Calculations on layered hexagonal (held flat) AlN with Ca on 12.5% of the cation sites and Ge on 12.5% of the cation sites (stress-free, one quasi-random Al36Ca6Ge6N48 cell) with DFT-LDA (remark: not checked against measurements) yield a lattice constant a of 3.360 Å and a lattice constant c of 4.240 Å.
With GGA-PBEsol, we obtain for Al0.75Sc0.25N in the flat-layer P6_3/mmc-type hexagonal structure (planarity imposed), 16.7% of cation sites occupied by In (relaxed lattice parameters and positions (zero stress), one Al28Sc12In8N48 SQS, no configurational averaging) (remark: not checked against measurements) a lattice constant a of 3.470 Å and a lattice constant c of 4.391 Å.
Calculations on wurtzite GaN with Be on 8.33% of the cation sites and Ti on 8.33% of the cation sites (stress-free, one quasi-random Ga40Be4Ti4N48 cell) with DFT-LDA (remark: not checked against measurements) yield a lattice constant a of 3.136 Å and a lattice constant c of 5.086 Å.
Calculations on LaNiC2 (space group Amm2) (axes a < b < c) with RPBE yield a lattice constant a of 4.031 Å, a lattice constant b of 4.596 Å and a lattice constant c of 6.192 Å. As measured, it has a = 3.956, b = 4.563, c = 6.204 Å (on the paper's own axes).
With r2SCAN+rVV10, we obtain for polar o-Hf0.5Zr0.5O2 with 6.25% of the cations replaced by Ge ((111) film, -1% epitaxial strain, one Hf15Zr15Ge2O64 SQS supercell) (remark: not checked against measurements) a lattice constant a of 5.261 Å, a lattice constant b of 4.993 Å and a lattice constant c of 5.030 Å.
Calculations on wurtzite AlN with Sc on 50% of the cation sites, with the dopants filling adjacent basal planes in turn (stress-free, Al24Sc24N48 cell) with DFT-LDA yield a lattice constant a of 3.278 Å and a lattice constant c of 5.127 Å.
Calculations on halite-type AlN with boron replacing 16.7% of the host cations (relaxed lattice parameters and positions (zero stress), one Al40B8N48 SQS, no configurational averaging) with r2SCAN meta-GGA (remark: not checked against measurements) yield a lattice constant a of 4.047 Å.
With r2SCAN meta-GGA, we obtain for wurtzite AlN with Sc on 4.17% of the cation sites (stress-free, one quasi-random Al46Sc2N48 cell) a lattice constant a of 3.125 Å and a lattice constant c of 4.990 Å.
With GGA-PBEsol, we obtain for TiO2 in the rutile structure with Ga on 2 of the Ti sites and 1 O site left vacant in 8 formula units (lowest-energy config. found, fully strained (101) epi film on RuO2, SG P1, ideal rutile a, b, c axes) (remark: not checked against measurements; for one orientation of the dopants) a lattice constant a of 4.606 Å, a lattice constant b of 4.468 Å, a lattice constant c of 2.985 Å, a volume per formula unit of 30.70 Å³ and a largest deviation of a cell angle from 90° of 1.7 degrees.
Calculations on AlN in the flat-layer P6_3/mmc-type hexagonal structure (planarity imposed), 8.33% of cation sites occupied by In (wz (0001) in-plane lattice, ε∥ = -3%, 1 SQS, Al44In4N48) with GGA-PBEsol (remark: not checked against measurements) yield a lattice constant a of 3.052 Å and a lattice constant c of 4.807 Å.
With r2SCAN+rVV10, we obtain for sphalerite-type Al0.83Sc0.17N with In occupying 16.7% of the cation sublattice (relaxed lattice parameters and positions (zero stress), one Al32Sc8In8N48 SQS, no configurational averaging) (remark: not checked against measurements) a lattice constant a of 4.547 Å.
With r2SCAN meta-GGA, we obtain for rock-salt tin antimonide (space group Fm-3m) (remark: without dispersion, so weakly bound layers or chains may lie too far apart) a lattice constant a of 6.137 Å. Measurements on it find a = 6.14 Å (NaCl type).
With DFT-LDA, we obtain for Ruddlesden-Popper Sr4Ti3O10 ((001) film at -2% biaxial strain, space group Cmce, the ideal Ruddlesden-Popper cell's axes a ≤ b) (remark: not checked against measurements) a lattice constant a of 3.772 Å, a lattice constant b of 3.772 Å, a lattice constant c of 28.247 Å, a volume per formula unit of 200.95 Å³ and a mean bond angle at the anions that join octahedra of 170.0 degrees.
Calculations on GaN (wurtzite), Nd content 33.3% of cation sites (relaxed lattice parameters and positions (zero stress), one Ga32Nd16N48 SQS, no configurational averaging) with r2SCAN+rVV10 (remark: not checked against measurements) yield a lattice constant a of 3.422 Å and a lattice constant c of 5.446 Å.
Calculations on wurtzite ZnO with Na on 4.17% of the cation sites and Al on 4.17% of the cation sites (stress-free, one quasi-random Zn44Na2Al2O48 cell) with r2SCAN meta-GGA (remark: not checked against measurements) yield a lattice constant a of 3.239 Å and a lattice constant c of 5.214 Å.
With GGA-PBEsol, we obtain for polar orthorhombic (Pca21) ZrO2 with Al on 12.5% of the cation sites and Nb on 12.5% of the cation sites (relaxed lattice parameters and positions (zero stress), one Zr24Al4Nb4O64 SQS, no configurational averaging) (remark: not checked against measurements) a lattice constant a of 5.288 Å, a lattice constant b of 4.970 Å and a lattice constant c of 5.030 Å.
With GGA-PBEsol, we obtain for fcc elemental silver a lattice constant a of 4.054 Å. Experiment gives it a = 4.085 Å.
With GGA-PBEsol, we obtain for Pca2₁ Hf0.5Zr0.5O2 with 6.25% Sc on cation sites and 3.12% F on anion sites (relaxed lattice parameters and positions (zero stress), one Hf15Zr15Sc2O62F2 SQS, no configurational averaging) (remark: not checked against measurements) a lattice constant a of 5.239 Å, a lattice constant b of 5.032 Å and a lattice constant c of 5.061 Å.
Calculations on the rutile modification of TiO2 ((111) film at -3% biaxial strain, space group Cm, the ideal rutile cell's axes a ≤ b) with DFT-LDA (remark: not checked against measurements) yield a lattice constant a of 4.455 Å, a lattice constant b of 4.455 Å, a lattice constant c of 2.933 Å, a volume per formula unit of 29.06 Å³ and a largest deviation of a cell angle from 90° of 2.1 degrees.
With DFT-LDA, we obtain for polar orthorhombic (Pca21) HfO2 with Sc on 6.25% of the cation sites and compensating vacancies on 1.56% of the O sites ((001) film, +3% epitaxial strain, one Hf30Sc2O63 SQS supercell) (remark: not checked against measurements) a lattice constant a of 5.329 Å, a lattice constant b of 5.126 Å and a lattice constant c of 4.917 Å.
With GGA-PBEsol, we obtain for Pca2₁ Hf0.75Zr0.25O2 with an uncompensated oxygen-vacancy concentration of 6.25% of the O sublattice (relaxed lattice parameters and positions (zero stress), one Hf24Zr8O60 SQS, no configurational averaging) (remark: not checked against measurements) a lattice constant a of 5.227 Å, a lattice constant b of 5.024 Å and a lattice constant c of 5.017 Å.
With DFT-LDA, we obtain for polar orthorhombic (Pca21) HfO2 with Mn on 3.12% of the cation sites and compensating vacancies on 1.56% of the O sites (stress-free, one quasi-random Hf31MnO63 cell) (remark: not checked against measurements) a lattice constant a of 5.177 Å, a lattice constant b of 4.973 Å and a lattice constant c of 5.009 Å.
With r2SCAN meta-GGA, we obtain for polar orthorhombic (Pca21) Hf0.5Zr0.5O2 with B on 12.5% of the cation sites and compensating vacancies on 3.12% of the O sites (relaxed lattice parameters and positions (zero stress), one Hf14Zr14B4O62 SQS, no configurational averaging) (remark: not checked against measurements) a lattice constant a of 5.249 Å, a lattice constant b of 5.114 Å and a lattice constant c of 5.024 Å.
Calculations on wurtzite GaN alloyed with Be and Zr at 16.7% and 16.7% of the cation sites, respectively (relaxed lattice parameters and positions (zero stress), one Ga32Be8Zr8N48 SQS, no configurational averaging) with r2SCAN meta-GGA (remark: not checked against measurements) yield a lattice constant a of 3.214 Å and a lattice constant c of 5.092 Å.
With r2SCAN+rVV10, we obtain for the RP-type layered perovskite Sr3Ti2O7 ((001) film at +3% biaxial strain, space group Cmc21, the ideal Ruddlesden-Popper cell's axes a ≤ b) (remark: not checked against measurements) a lattice constant a of 4.007 Å, a lattice constant b of 4.007 Å, a lattice constant c of 19.887 Å, a volume per formula unit of 159.68 Å³ and a mean bond angle at the anions that join octahedra of 173.1 degrees.
Calculations on Be-alloyed rock-salt MgO containing 4 Be in place of Mg per 16 formula units ((111) layer, ε_biaxial = -1%, one quasi-random configuration, SG P1, pseudocubic setting with a ≤ b ≤ c) with r2SCAN+rVV10 (remark: not checked against measurements; for one orientation of the dopants) yield a lattice constant a of 4.119 Å, a lattice constant b of 4.125 Å, a lattice constant c of 4.156 Å, a volume per formula unit of 17.64 Å³ and a largest deviation of a cell angle from 90° of 1.9 degrees.
Calculations on PdBi (space group P6_3/mmc) with RPBE yield a lattice constant a of 4.3555 Å and a lattice constant c of 5.8257 Å. Experimentally, it has a = 4.23, c = 5.69 Å (sobolevskite).
Calculations on Sr-alloyed rock-salt MgO containing 1 Sr in place of Mg per 16 formula units (stress-free, space group Im-3m, pseudocubic axes a ≤ b ≤ c) with GGA-PBEsol (remark: not checked against measurements) yield a lattice constant a of 4.290 Å, a lattice constant b of 4.290 Å, a lattice constant c of 4.290 Å and a volume per formula unit of 19.73 Å³.
Calculations on Li2PdIn (space group F-43m) with r2SCAN meta-GGA yield a lattice constant a of 6.357 Å.
With GGA-PBEsol, we obtain for zinc blende GaN with Be on 2.08% of the cation sites and O on 2.08% of the anion sites (stress-free, one quasi-random Ga47BeN47O cell) (remark: not checked against measurements) a lattice constant a of 4.489 Å.
With DFT-LDA, we obtain for Ge-substituted rutile TiO2 (2 Ge_Ti per 8-f.u. cell) (single Imm2 quasirandom structure, fully optimized at zero pressure, rutile prototype axes, a ≤ b) (remark: not checked against measurements) a lattice constant a of 4.509 Å, a lattice constant b of 4.509 Å, a lattice constant c of 2.915 Å and a volume per formula unit of 29.63 Å³.
Calculations on the RP-type layered perovskite Ba2HfO4 ((001) epilayer, biaxial strain -2%, SG I4/mmm, ideal R-P axes, a ≤ b) with r2SCAN+rVV10 (remark: not checked against measurements) yield a lattice constant a of 4.069 Å, a lattice constant b of 4.069 Å, a lattice constant c of 13.622 Å, a volume per formula unit of 112.77 Å³ and a mean bond angle at the anions that join octahedra of 180.0 degrees.